DFT results

CoIrRu in P3m1, no. 156; DFT-PBEsol (remark: doubtful); net magnetic moment μ: 0.50 μB per atom
VW2Se4Te2 in P3m1; DFT-HSE06; net magnetic moment μ: 0.11 μB per atom
Cu3Au-type Pt3V, ε_biax = +3% in the (001) plane, all other strains zero; DFT-r2SCAN; net magnetic moment μ: 0.35 μB per atom [experiment: unstrained Pt3V (Pm-3m): saturation moment per atom 0.025 μB (4.2 K, high-field magnetization to 150 kOe)]
CdMnPdTi in Pmmm, no. 47, +0.75% equibiaxial strain in (010); DFT-r2SCAN (remark: doubtful); net magnetic moment μ: 0.37 μB per atom
Al8Fe4La in I4/mmm, no. 139, pressurized to 5 GPa; MVS; net magnetic moment μ: 0.65 μB per atom
MnPt7Si2 in I4/mmm, no. 139, uniaxial [001] strain of -1%; SOGGA; net magnetic moment μ: 0.42 μB per atom
Co4Pt in I4/m, no. 87; DFT-PBEsol; net magnetic moment μ: 1.39 μB per atom
Co2CuNi in P21/m, no. 11, uniaxial [100] strain of -1.5%; DFT-HSE06 (remark: doubtful: the cells may be in different spin or electronic states, so their differences needn't come from the stated change); net magnetic moment μ: 1.24 μB per atom